DFT results

With HSE06, we obtain for monoclinic Al5P2AsSb2 (Cc) a density of 3.546 g/cm³, a mean distance to the nearest neighbour of 2.440 Å, a lattice constant a of 7.085 Å, a lattice constant b of 20.43 Å, a lattice constant c of 7.064 Å and a β of the conventional cell of 109.3 °.

With LDA, we obtain for InSb3S3Te3 (Pm) (remark: doubtful: the gap is so narrow that the bands may be crossed or inverted) a calculated band gap of 0.06 eV.

With r2SCAN, we obtain for Heusler FeCo2Ge a density of states within about 0.2 eV of the Fermi level of 0.155 states/eV per atom, a mean Fermi velocity of 9.775 10⁵ m/s, a spin polarisation near the Fermi level of 93.36 % and a largest spin moment on one atom of 3.103 μB.

With PET-OMat-S (machine-learned potential), we obtain for orthorhombic Ca3P2O8 (Cmce) a lowest optical phonon at the zone centre (negative if imaginary) of 81.98 cm⁻¹.

Calculations on B2NAs (P3m1) with rev-vdW-DF2 yield a formation energy of 0.30 eV/atom.

With rVV10, we obtain for monoclinic C4H10N12O8 (C2/c) a volume of 9.9 Å³/atom. In experiments on C4H10N12O8 (C2/c), the volume is 10.27 Å³/atom (296 K, diffraction).

Calculations on monoclinic Ag2ZnCl4 (C2) with HSE06 yield a calculated band gap of 3.74 eV.

With rVV10, we obtain for trigonal NbPt4Se8Te2 (P3m1) (at 2 GPa) a density of states within about 0.4 eV of the Fermi level of 0.396 states/eV per atom.

Calculations on monoclinic Si2H4O2SSe (Pc) with r2SCAN+rVV10 yield a volume of 14.0 Å³/atom.

Calculations on orthorhombic TiNbRh6In4 (Pmmm) with PBEsol (remark: doubtful: it relaxed to a cell whose proportions differ from the given one's by over 8%) yield a volume of 16.0 Å³/atom.

With vdW-DF2, we obtain for monoclinic BaClI (C2/m) a calculated smallest direct gap of 4.097 eV.

Calculations on MnAu9Cu2 (P4/mmm) with PBEsol yield a net magnetic moment of 0.37 μB/atom.

Calculations on tetragonal Pt4Ni4Ga (I4/mmm) with PBEsol yield a density of states within about 0.2 eV of the Fermi level of 1.229 states/eV per atom, a spin polarisation near the Fermi level of -14.83 %, a shear modulus (Hill average) of 92.41 GPa, a Young's modulus (Hill average) of 246.1 GPa, an elastic constant C11 of 380.2 GPa and an elastic constant C12 of 150.3 GPa.

With r2SCAN+SOC, we obtain for orthorhombic BaZnCdGa2 (Imm2) a formation energy of -0.38 eV/atom.

With PBEsol, we obtain for CsSnBr3 (P4/mbm) (+3% biaxial strain in the (001) plane) an energy relative to the unstrained cell of 7.776 meV/atom and a mean in-plane stress, positive in tension of 1.087 GPa.

Calculations on rhombohedral InAlO3 (R3c) (-1% biaxial strain parallel to (10-10)) with HSE06 yield a calculated band gap of 4.15 eV.

Calculations on wurtzite copper hydride (+1.2% biaxial strain parallel to (0001)) with TPSS yield a mean electron effective mass of 0.18 m_e.

Calculations on orthorhombic zinc tin arsenide (Fdd2) with PBEsol yield a volume of 25.1 Å³/atom. In the lab, ZnSnAs2 (I-42d) shows a volume of 25.04 Å³/atom (diffraction).

With PET-OMat-S (machine-learned potential), we obtain for rhombohedral Sc4CdCu2Zn (R-3m) (+0.75% biaxial strain parallel to (0001)) an energy relative to the unstrained cell of 1.005 meV/atom and a mean in-plane stress, positive in tension of 1.126 GPa.

Calculations on Ga3Al5P7As (R3m) with LDA (remark: doubtful: it includes the strain energy of another functional's geometry) yield a formation energy of -0.51 eV/atom.

Calculations on orthorhombic HfZr2Ru4Ge2Si2 (Immm) with HSE06 yield a volume of 15.8 Å³/atom.

Calculations on tetragonal InTiTe2 (P4/mmm) with r2SCAN yield a density of states within about 0.2 eV of the Fermi level of 0.463 states/eV per atom, a mean Fermi velocity of 5.473 10⁵ m/s, a spin polarisation near the Fermi level of 46.97 % and a largest spin moment on one atom of 1.614 μB.

Calculations on orthorhombic VCr2AlB4 (Pmmm) with PBEsol yield a volume of 8.6 Å³/atom.

With HSE06@PBE, we obtain for tetragonal KLaSn2O6 (I-42m) (+1% biaxial strain parallel to (001)) a calculated band gap of 3.18 eV.